- KV2S2O (P4/mmm): HSE03 magnetization M 0.00 Bohr magnetons per atom
- Ni2Pt (P-3m1), on the lattice of Ir2Pt: rMS-RPBEl magnetization M 0.66 Bohr magnetons per atom
- CaCu5-type YCo5, +2% [11-20] uniaxial strain: r²SCAN+rVV10 (remark: doubtful: the cells may be in different spin or electronic states, so their differences needn't come from the stated change) magnetization M 1.30 Bohr magnetons per atom; vs measured: YCo5 (P6/mmm): net moment = 1.4 μB/atom (at 4 K, by SQUID magnetometry, on a single crystal)
- Co2Si (cobalt silicide) (Fm-3m): LDA (VWN) magnetization M 0.11 Bohr magnetons per atom
- Mn2CoGe (manganese cobalt germanide) (P4/mmm), -1.5% (001) biaxial strain: rVV10 magnetization M 1.27 Bohr magnetons per atom; vs measured: unstrained Mn2CoGe (F-43m): saturation moment per atom = 0.7475 μB (polycrystal, 5 K, SQUID)
- Co2Ni3Pd3 (P2/m), +1% uniaxial strain along [010]: DFT-r2SCAN magnetization M 0.89 Bohr magnetons per atom
- Ta-Ni compound TaNi7 (Fm-3m): mBEEF magnetization M 0.30 Bohr magnetons per atom
- Ni-Pd compound NiPd2 (C2/m), at a pressure of 16 GPa: DFT-PBEsol magnetization M 0.45 Bohr magnetons per atom